{"formula": "rhombohedral SbI3", "sg": "R-3", "case": "at 8 GPa", "xc": "PBE+D3(BJ)", "lattice constant a [Å]": 6.824, "lattice constant c [Å]": 18.64, "density [g/cm³]": 6.660, "mean distance to the nearest neighbour [Å]": 2.929, "shortest distance from I to its first shell of neighbours [Å]": 2.929, "longest distance from I to its first shell of neighbours [Å]": 2.938, "experiment": "SbI3 (R-3) at ambient pressure: a = 7.48, c = 20.9 Å (diffraction); SbI3 (rhombohedral, R-3) at ambient pressure: density 4.92 g/cm³ (298 K)"}
{"formula": "PbSi5C6", "sg": "P31m", "xc": "PBE", "energy of formation [eV/atom]": 0.07}
{"formula": "Pb", "sg": "Fm-3m", "xc": "r2SCAN+rVV10", "volume [Å³/atom]": 30.6, "experiment": "volume 30.33 Å³/atom (diffraction)"}
{"formula": "SrVBi2", "sg": "I4/mmm", "case": "-0.5% biaxial strain in the (001) plane", "xc": "PBEsol", "strain normal to the (001) plane [%]": 0.572}
{"formula": "LiNa2O4Sb", "sg": "P-6m2", "case": "(0001) in-plane biaxial strain of -1%", "xc": "MACE-MPA-0 (machine-learned potential)", "energy relative to the unstrained cell [meV/atom]": 1.478, "mean in-plane stress, positive in tension [GPa]": -1.814}
{"formula": "HfMg4O8Sn", "sg": "P2/m", "xc": "PBE", "volume [Å³/atom]": 11.5}
{"formula": "Al2O4Zn", "sg": "Pnma", "xc": "MACE-MPA-0 (machine-learned potential)", "energy of formation [eV/atom]": -2.63, "experiment": "Al2O4Zn (cubic, Fd-3m): formation enthalpy -2067 kJ/mol"}
{"formula": "GeHfO8Si2", "sg": "I-4m2", "xc": "PBEsol", "hole mass (harmonic mean over directions) [m_e]": 2.066}